At the r²SCAN+rVV10 level, Ni substituting for Pt in ZrPtSi in P63mc (1 in 12) shows a substitutional energy of 0.80 eV. According to HSE06, ordered MgSe₀.₇₅S₀.₂₅ in R3m has a G_H of 9.32 GPa, an isotropic Young's modulus in the Voigt–Reuss–Hill (VRH) scheme of 25.85 GPa, a mixing energy relative to MgSe and MgS in the I4̄3m structure of 1.830 meV atom⁻¹, a ν_H of 0.387, a polycrystalline longitudinal elastic wave velocity v_l of 4.594 km s⁻¹ and a transverse sound velocity v_t of the polycrystalline aggregate of 1.974 km s⁻¹. At the r²SCAN+D3(BJ) level, PbCdI4 in C2/m shows an average volume per atom of 39.8 A^3/atom. According to DSH, a neutral S-on-Th antisite (S_Th) in Cs₂BaThS₄ in P2/m (32-atom supercell) has a theoretical largest eigenvalue gap in the neighborhood of the Fermi level of 2.556 eV and a theoretical gap between the highest occupied and lowest unoccupied levels of 2.556 eV. At the PBEsol level, alpha-lithium gallate shows an average volume per atom of 8.9 A^3/atom. Measurements on LiGaO2 (Pna21) find a volume of 10.75 Å³/atom (diffraction). At the LDA level, a neutral Te monovacancy (V_Te) in Pb₇Se₅Te₂ in C2/m (42-atom cell, chemical potentials of the pure elements) (remark: doubtful: it includes the strain energy of another functional's geometry) shows a defect formation energy of 2.38 eV. According to r2SCAN, substitutional Sb on the Te site (Sb_Te) (site 3 of 4) in CdHg₅S₂Te₄ in P3m1 (1-in-12 replacement) has a theoretical gap between the highest occupied and lowest unoccupied levels of 0.000 eV. According to r2SCAN, the (100) VCr₇ surface in I4/mmm (slab thickness = 6.0 Å) has a density of states within about 0.2 eV of the Fermi energy of 1.071 states/eV per atom.